Computed values

K3ClBr2 in P-3m1 (at 1 GPa) was studied in r²SCAN, where its ε(0) equals 4.4.

In experiments on unstrained MgSe (zinc blende, F-43m), the band gap is 4.05 eV (300 K). wurtzite MgSe ((10-10) plane strained biaxially by -4.5%) was studied in LMBJ, where its computed lowest direct bandgap equals 3.969 eV.

Within r²SCAN, ordered In0.2Ga0.8Sb in Imm2 is found to have a unit cell dimension a of 4.396 Å, a cell parameter along the b axis of 21.99 Å, a lattice parameter c of 6.213 Å, a crystal density of 5.543 g cm⁻³, a mean nearest-neighbor separation of 2.671 Å and an average nearest-neighbor distance around Sb (CN = 4) of 2.693 Å.

Rb2CuAgZn2Se4 in C2/m was studied in rSCAN, where its computed VBM–CBM gap equals 2.02 eV.

calcium manganese chromium selenide (CaMnCr4Se8) in F-43m (-1% uniaxial strain parallel to [111]) was studied in PET-OMat-S (machine-learned potential), where its total energy per atom referenced to zero strain equals 0.303 meV/atom and its stress along the uniaxial loading direction (positive for tension) equals -0.484 GPa.

GaAl2BSb4 in R3m was studied in PET-OMat-S (machine-learned potential), where its frequency of the lowest Γ-point optical mode (negative values denote imaginary frequencies) equals 40.52 cm^-1.

Cs2TiBr6 in Fm-3m was studied in r2SCANh, where its computed lowest direct bandgap equals 2.629 eV.

Within r²SCAN, molybdenum nitride (MoN2) in P6_3/mmc (+2.4% uniaxial strain parallel to [11-20]) is found to have a volume of 9.6 Å3/atom.

Ta2NbAsP2 in Amm2 was studied in r²SCAN, where its heat of formation equals -0.93 eV atom⁻¹.

Within HSE06, copper tin gallium oxide (CuSn2GaO4) in C2/m is found to have a computed VBM–CBM gap of 1.88 eV.

Ge5SSe3Te in I4mm was studied in rVV10 (remark: doubtful: it includes the strain energy of another functional's geometry), where its heat of formation equals -0.23 eV atom⁻¹.

Al2B4N5Sb in R3 was studied in LDA, where its conduction-band effective mass equals 1.44 m0.

platinum mercury oxide (Pt3HgO6) in Cmmm was studied in HLE17 (remark: doubtful: the gap is so narrow that the bands may be inverted), where its hole effective mass (harmonic mean over directions) equals 0.814 m0.

Experiment gives unstrained ZnTiO3 (R-3) a static permittivity of 19 (microwave dielectric resonator). Within r2SCAN+D3(BJ)-ATM, ilmenite-type ZnTiO3 in R-3 (-1.2% biaxial strain in the (0001) plane) is found to have an ε(0) of 22.3.

Within r²SCAN, Ti2Ge3C5 in P3m1 is found to have a conduction-band effective mass of 1.02 m0.

ordered KSe0.25S0.75 in P3m1 was studied in PBEsol, where its incompressibility equals 17 GPa.

Within vdW-DF2, Nb6V4CrFe in C2/m is found to have an electronic density of states near the Fermi level (within about 0.4 eV) of 1.390 states/eV per atom.

Within r²SCAN, Al2SSe2 in Cm is found to have a conduction-band effective mass of 0.40 m0.

Pd5Sn7 intermetallic in I4mm was studied in r2SCAN+rVV10, where its volume equals 20.8 Å3/atom.

Within MACE-MPA-0 (machine-learned potential), Ti2V3Mn in R-3m is found to have an incompressibility of 155 GPa.

Within r2SCAN+D3(BJ), Zr2PbGeS6Se2 in Cm (+1% biaxial strain in the (100) plane, other dimensions held) is found to have a mean nearest-neighbor separation of 2.392 Å, a smallest first-neighbour distance of zirconium of 2.623 Å and a maximum distance from Zr to its first-shell neighbors of 2.882 Å.

Within PBEsol, Mg2AuGa3 in Pmm2 (remark: without LO-TO splitting) is found to have an ω_max(Γ) of 237 cm^-1.

Within HISS, WAl5 intermetallic in R32 is found to have an electronic density of states near the Fermi level (within about 0.2 eV) of 0.245 states/eV per atom.

Within PBEsol, LaY2NC2 in P-3m1 ((0001) plane strained biaxially by -1%) is found to have a volume of 16.3 Å3/atom.

Ir2Ag5 in C2/m was studied in PET-OMat-S (machine-learned potential), where its incompressibility equals 102 GPa.

ordered Ba0.5Ca0.5N6 in Pm was studied in vdW-DF-cx, where its heat of formation equals -0.27 eV atom⁻¹.

In2GaN2As in P3m1 was studied in LDA, where its frequency of the lowest Γ-point optical mode (negative values denote imaginary frequencies) equals 56.66 cm^-1.

Within TM, Ga2SiTe in I-42d is found to have a volume of 25.2 Å3/atom.

Within PBEsol, ZrHgTe2 in R-3m is found to have a heat of formation of -0.63 eV atom⁻¹.

potassium tantalum niobium oxide (K2TaNbO6) in R3m was studied in r²SCAN, where its heat of formation equals -2.89 eV atom⁻¹.

In experiments on Lu2Si2O7 (C2/m), the optical gap is 7.15 eV (10 K, exciton peak in synchrotron VUV luminescence excitation). Within HSE06, Lu2Si2O7 in Fd-3m is found to have a computed VBM–CBM gap of 6.99 eV.

RbAsCl2F2 in C2 was studied in PBEsol, where its ε(0) equals 7.3.